compound & space group & system & functional & remark & result & experimental value \\
\hline
B2 NiAl & Pm-3m & (110) surface, 8.2 Å film & DFT (PBE) & - & surface formation energy 1.58 J/m^2 & - \\
cubic SrF2 & - & - & vdW-DF & - & harmonic average of the effective mass of holes over crystal directions 2.381 m₀ & - \\
InGaBP3 (11-20) & P3m1, #156 & film thickness 7.5 Å & DFT (PBEsol) & - & E_vac − E_CBM 4.27 eV & - \\
HfZrNbS6 & P3m1, #156 & - & DFT (PBEsol) & - & near-Fermi-level density of states (DOS, window half-width ≈ 0.4 eV) 0.271 states/eV per atom & - \\
Ca3P2O8 & R-3m, #166 & - & r2SCAN meta-GGA & - & formation energy -3.17 eV atom⁻¹ & Ca3P2O8 (phase not stated): formation enthalpy = -4125 kJ/mol (298 K) \\
Bi2Sb2SeTe5 & - & neutral Te-on-Bi antisite defect (TeBi) in a sheet, 20-atom supercell & DFT-LDA & doubtful & total spin magnetic moment of the cell 0.000 μ_B; maximum local spin moment 0.000 μ_B & - \\
AgO4I & I-42m, #121 & - & DFT (PBEsol) & doubtful: it includes the strain energy of another functional's geometry & formation energy 0.07 eV atom⁻¹ & - \\
In4TeSeS2 & Cm, #8 & - & PET-MAD-S 1.6+D3(BJ) (machine-learned potential) & - & isotropic shear modulus μ (Hill approximation) 13.91 GPa; E_Hill 35.41 GPa; ν (Hill average) 0.273 & - \\
As4S2Se2Br3Cl & Pm, #6 & - & DFT-LDA & doubtful & harmonic average of the effective mass of holes over crystal directions 1.653 m₀ & - \\
InSb (110) & - & film thickness 9.2 Å & HSE06 hybrid DFT & - & ionisation energy 4.94 eV & ionisation energy = 4.77 eV (single crystal, (110) face, 300 K, p-type, 5e14 cm-3, photoelectric emission) \\
Si5C3Ge2 (100) & C2, #5 & film thickness 7.6 Å & PET-MAD-S 1.6 (machine-learned potential) & doubtful: the cells may differ in a second way, such as a distortion that only some of them made, so their differences needn't come from the stated change & surface formation energy 1.66 J/m^2 & - \\
Zn2Ti3O8 & R-3m, #166 & - & HSE06 hybrid DFT & - & calculated bandgap energy 3.51 eV & - \\
Pd2Au3CuSbSi3 & Pm, #6 & - & DFT (PBEsol) & - & average distance from Cu to its 10 nearest neighbors 2.666 Å; average distance from Sb to its 10 nearest neighbors 2.994 Å & - \\
TaNbC2 & P-6m2, #187 & neutral Ta-site vacancy (VTa), 36-atom supercell & DFT (PBE) & - & average nearest-neighbor outward relaxation at the defect site 0.193 Å; maximum displacement of a host atom from its unrelaxed position 0.209 Å & - \\
AlH3 (010) & Pnnm, #58 & film thickness 7.4 Å & HSE06@PBE & - & calculated bandgap energy 4.07 eV & bulk AlH3 (R-3c): optical gap = 3.72 eV (powder, UV-vis diffuse reflectance absorption edge) \\
CoPt2Ni3 (100) & C2/m, #12 & film thickness 12.8 Å & DFT (PBE) & - & surface formation energy 1.34 J/m^2 & - \\
Co2AsI (11-20) & P-6m2, #187 & film thickness 5.4 Å & DFT (PBEsol) & - & surface formation energy 0.64 J/m^2 & - \\
M'-YTaO4 & P2/c & neutral Y vacancy, 24-atom cell, from the pure elements & r2SCAN+rVV10 & - & defect formation energy 15.88 eV & - \\
KPt2Se3 & R-3m, #166 & Cu atom occupying a Pt lattice site (CuPt) (6-fold site), substituted fraction x = 1/8 & PW91 & - & calculated energy gap between occupied and unoccupied states 0.000 eV & - \\
Sc2In2Al3GaN8 & C2/m & - & DFT (PBEsol) & - & cell volume per atom 10.2 Å^3/atom & - \\
FeAl (110) & Pm-3m, #221 & film thickness 10.1 Å & MS2 & - & magnetic moment per atom 0.66 μ_B/atom & - \\
In2GaP3 (010) & Imm2, #44 & film thickness 18.2 Å & DFT (PBEsol) & - & ionisation energy 5.07 eV & - \\
CdAs2 & I4122 & - & r2SCAN meta-GGA & - & cell volume per atom 25.4 Å^3/atom & - \\
InGa3Se4 & Cm, #8 & - & PBE+D3(BJ) & - & cell volume per atom 25.7 Å^3/atom & - \\